Formula, Space group, Case, Theory, Remark, Result, lab value
ordered In0.5Ga0.5S, "P-6m2, #187", -, PBE+D3(BJ), -, hole mass (harmonic mean over directions) 0.350 m_e; shear modulus (Hill average) 18.07 GPa; Young's modulus (Hill average) 45.49 GPa; elastic constant C11 87.87 GPa; elastic constant C12 26.13 GPa, -
AlB5Sb6, P-62m, -, rVV10, -, volume 26 Å³ per atom, -
InAlAsBi, Pmm2, on the lattice of InAlAsSb, PET-OMat-S (machine-learned potential), -, shear modulus (Hill average) 21.65 GPa; Young's modulus (Hill average) 57.40 GPa; Poisson's ratio (Hill average) 0.326; longitudinal speed of sound in a polycrystal 3.751 km/s; transverse speed of sound in a polycrystal 1.907 km/s; elastic Debye temperature 205.5 K, -
MgZnSe2, R3m, -, GGA-PBE, -, lowest optical phonon at the zone centre (negative if imaginary) 53.81 cm⁻¹, -
ZrSrTe3, "P6_3/mmc, #194", -, GGA-PBE, -, density 5.528 g/cm³; mean distance to the nearest neighbour 3.090 Å; lattice constant a 7.714 Å; lattice constant c 6.547 Å; mean distance from the Sr site to its 12 nearest neighbours 3.865 Å, -
β-germanium(IV) nitride, "P6_3/m, #176", -, GGA-PBE, doubtful: it includes the strain energy of another functional's geometry, energy of formation 0.1 eV per atom, Ge3N4 (phase not stated): formation enthalpy -63 kJ/mol
Ni2PtCoSi4, "Pm, #6", -, SevenNet-0 (machine-learned potential), -, bulk modulus 166 GPa, -
Ge3S2Se, "P-3m1, #164", -, GGA-PBE, -, bulk modulus 61 GPa, -
Mo3ReS5Se3, P3m1, -, LDA, -, density of states within about 0.4 eV of the Fermi level 0.280 states/eV per atom, -
Al2GaInN4, "P-42m, #111", -, r2SCAN+D3(BJ), -, static permittivity 9, -
AgLi5AlSn, R3m, -0.8% uniaxial strain along [0001], PET-OMAD-S (machine-learned potential), -, volume 16 Å³ per atom, -
Al3CoSc2, "P6_3/mmc, #194", -, GGA-PBE, -, volume 17 Å³ per atom, -
LuYSi2O7, "C2/m, #12", (100) plane strained biaxially by -0.5%, GGA-PBEsol, -, volume 13 Å³ per atom, -
Al2ScInN4, "P-42m, #111", same cell size and shape as InGaAl2N4, GGA-PBE, -, lowest optical phonon at the zone centre (negative if imaginary) 160.3 cm⁻¹; mean electronic relative permittivity 5.879; long-wavelength refractive index (mean over directions) 2.425; birefringence (extraordinary less ordinary index) 0.056, -
BaSnO3 (barium tin oxide), "Imma, #74", -, GGA-PBE, doubtful, hole mass (harmonic mean over directions) 1.097 m_e, -
ω-titanium, -, (10-10) plane strained biaxially by +1%, GGA-PBE, -, volume 17 Å³ per atom, unstrained Ti (P63/mmc): volume 17.66 Å³/atom (diffraction)
MoSTe, "R3m, #160", "uniaxial [1-100] strain of +2%, laterally clamped", rVV10, -, "energy relative to the unstrained cell 4.086 meV/atom; uniaxial stress, positive in tension 2.914 GPa", -
ordered HfS1.5Se0.5, "P3m1, #156", shear strain of +1.12% between the [0001] and [11-20] directions, LDA, -, hole mass (harmonic mean over directions) 0.280 m_e, -
CaBe2Ge2-type Pt2SrAs2, -, (001) plane strained biaxially by -1.5%, GGA-PBEsol, -, lattice constant a 4.366 Å; lattice constant c 10.16 Å; density 10.77 g/cm³; mean distance to the nearest neighbour 2.666 Å; shortest distance from As to its first shell of neighbours 2.467 Å; longest distance from As to its first shell of neighbours 2.567 Å, -
ordered WSe1.5Te0.5, "P3m1, #156", "P3m1 site ordering, fraction of unlike pairs = 6%", rev-vdW-DF2, -, volume 22 Å³ per atom, -
Zn6SSe5, R3, -, PBE0, -, calculated smallest direct gap 3.313 eV, -
FeMnSb, "P4/nmm, #129", -, GGA-PBEsol, -, density 8.394 g/cm³; mean distance to the nearest neighbour 2.533 Å; lattice constant a 3.934 Å; lattice constant c 11.89 Å; mean distance from the Sb site to its 9 nearest neighbours 2.683 Å, -
Al4GeSiS10, "Pmn2_1, #31", (001) plane strained biaxially by +1.6%, LDA, doubtful, hole mass (harmonic mean over directions) 2.039 m_e, -
Cu2NI, "I-4m2, #119", at p = 2 GPa, GGA-PBE, -, density of states within about 0.2 eV of the Fermi level 0.659 states/eV per atom; mean Fermi velocity 3.501 10⁵ m/s, -